First-principles data

Calculations on CrSi15N32 (space group R-3) with DFT-r2SCAN (remark: the magnetic order is undecided) yield a maximum local magnetic moment of 1.82 μB, a net magnetization of 0.07 T and an E(lowest non-FM order) − E(FM) of 1 meV per magnetic atom.

Calculations on cubic bismuth ruthenium oxide (space group Fd3̄m) with DFT-r2SCAN yield a maximum local magnetic moment of 0.97 μB, a net magnetization of 0.00 T, an absolute spin polarisation at the Fermi level of 0.00 % and an E(lowest non-FM order) − E(FM) of -78 meV per magnetic atom.

With DFT-PBEsol, we obtain for hexagonal Fe₃Sn (space group P6₃/mmc) a maximum local magnetic moment of 2.21 μB, a net magnetization of 1.45 T, an absolute spin polarisation at the Fermi level of 3 % and an E(lowest non-FM order) − E(FM) of 41 meV per magnetic atom. Measurements on Fe3Sn (P63/mmc) find an ordered moment of 2.27 μB (D0_19, for Fe, 77 K) and a saturation magnetisation of 1.48 T (300 K).

Calculations on Heusler Co₂FeGe with DFT-r2SCAN yield a maximum local magnetic moment of 3.12 μB, a net magnetization of 1.51 T, an absolute spin polarisation at the Fermi level of 100 % and an E(lowest non-FM order) − E(FM) of 179 meV per magnetic atom. Experiment gives it a net moment of 1.44 μB/atom.

Calculations on Zn16AuSi15O48 (space group P1) with DFT-r2SCAN (remark: the magnetic order is undecided) yield a maximum local magnetic moment of 0.33 μB, a net magnetization of 0.01 T and an E(lowest non-FM order) − E(FM) of 0.0 meV per magnetic atom.

With DFT-r2SCAN, we obtain for monoclinic Fe₃Al₈ (space group C2/c) a maximum local magnetic moment of 1.17 μB, a net magnetization of 0.00 T, an absolute spin polarisation at the Fermi level of 0.00 % and an E(lowest non-FM order) − E(FM) of -54 meV per magnetic atom.

Calculations on CdI2-type vanadium(IV) telluride with vdW-DF-cx yield a maximum local magnetic moment of 0.97 μB, a net magnetization of 0.00 T, an absolute spin polarisation at the Fermi level of 0.00 % and an E(lowest non-FM order) − E(FM) of -17 meV per magnetic atom.

Calculations on orthorhombic ZnNiGeO₄ (space group Imma) with r2SCAN+U yield a maximum local magnetic moment of 1.70 μB, a net magnetization of 0.00 T and an E(lowest non-FM order) − E(FM) of -7 meV per magnetic atom.

With DFT-HSE06, we obtain for Mn2Sc2O7 (space group Fd-3m) a maximum local magnetic moment of 2.63 μB, a net magnetization of 0.64 T and an E(lowest non-FM order) − E(FM) of 6 meV per magnetic atom.

Calculations on Cr5Ge3C (space group P63/mcm) with r2SCAN+rVV10 yield a maximum local magnetic moment of 2.63 μB, a net magnetization of 0.90 T, an absolute spin polarisation at the Fermi level of 72 % and an E(lowest non-FM order) − E(FM) of -15 meV per magnetic atom.

With DFT-r2SCAN, we obtain for cubic strontium nickelate (space group Pm3̄m) a maximum local magnetic moment of 0.82 μB, a net magnetization of 0.25 T, an absolute spin polarisation at the Fermi level of 76 % and an E(lowest non-FM order) − E(FM) of 38 meV per magnetic atom.

With DFT-r2SCAN, we obtain for CaFe2As2 (space group I4/mmm) a maximum local magnetic moment of 2.80 μB, a net magnetization of 0.00 T, an absolute spin polarisation at the Fermi level of 0.00 % and an E(lowest non-FM order) − E(FM) of -141 meV per magnetic atom. As measured, it has an ordered moment of 0.8 μB (for Fe).

With r2SCAN+U, we obtain for monoclinic TiV₃O₉ (space group C2/m) (remark: the magnetic order is undecided) a maximum local magnetic moment of 0.69 μB.

Calculations on tetragonal Zn₂VO₄ (space group P4₁22) with DFT-r2SCAN (remark: the magnetic order is undecided) yield a maximum local magnetic moment of 0.80 μB, a net magnetization of 0.16 T and an E(lowest non-FM order) − E(FM) of 1 meV per magnetic atom.

Calculations on tetragonal Ni₈Ge (space group I4/mmm) with DFT-r2SCAN yield a maximum local magnetic moment of 0.63 μB, a net magnetization of 0.50 T, an absolute spin polarisation at the Fermi level of 51 % and an E(lowest non-FM order) − E(FM) of 25 meV per magnetic atom.

With r2SCAN+rVV10, we obtain for CsNiAs (space group P4/nmm) (remark: the magnetic order is undecided) a maximum local magnetic moment of 0.02 μB, a net magnetization of 0.03 T and an absolute spin polarisation at the Fermi level of 2 %.

Calculations on orthorhombic ditungsten pentoxide (space group Cmmm) with DFT-r2SCAN yield a maximum local magnetic moment of 0.19 μB, a net magnetization of 0.00 T, an absolute spin polarisation at the Fermi level of 0.00 % and an E(lowest non-FM order) − E(FM) of -15 meV per magnetic atom.

Calculations on orthorhombic La₂RhZn (space group Amm2) with DFT-r2SCAN (remark: the magnetic order is undecided) yield a maximum local magnetic moment of 0.08 μB, a net magnetization of 0.03 T and an absolute spin polarisation at the Fermi level of 11 %.

With DFT-r2SCAN, we obtain for tetragonal NiGeTeO₆ (space group P4₂nm) a maximum local magnetic moment of 1.65 μB, a net magnetization of 0.00 T and an E(lowest non-FM order) − E(FM) of -11 meV per magnetic atom.

Calculations on tetragonal Sc₃MgIn₄ (space group P4/mmm) with DFT-r2SCAN yield a maximum local magnetic moment of 0.47 μB, a net magnetization of 0.00 T, an absolute spin polarisation at the Fermi level of 0.00 % and an E(lowest non-FM order) − E(FM) of -6 meV per magnetic atom.

With DFT-r2SCAN, we obtain for hexagonal RbU₃O₉ (space group P6/mmm) (remark: the magnetic order is undecided) a maximum local magnetic moment of 0.30 μB, a net magnetization of 0.05 T, an absolute spin polarisation at the Fermi level of 100 % and an E(lowest non-FM order) − E(FM) of 0.0 meV per magnetic atom.

Calculations on triclinic Cu₇RuV₈O₃₂ (space group P1) with r2SCAN+U+rVV10 (remark: the magnetic order is undecided) yield a maximum local magnetic moment of 0.73 μB, a net magnetization of 0.11 T and an E(lowest non-FM order) − E(FM) of 0.0 meV per magnetic atom.

Calculations on hexagonal FeTa₃S₆ (space group P6₃22) with DFT-r2SCAN yield a maximum local magnetic moment of 3.22 μB, a net magnetization of 0.00 T, an absolute spin polarisation at the Fermi level of 0.00 % and an E(lowest non-FM order) − E(FM) of -155 meV per magnetic atom.

Calculations on orthorhombic HfMnAs (space group Pnma) with r2SCAN+rVV10 yield a maximum local magnetic moment of 2.87 μB, a net magnetization of 0.00 T, an absolute spin polarisation at the Fermi level of 0.00 % and an E(lowest non-FM order) − E(FM) of -9 meV per magnetic atom.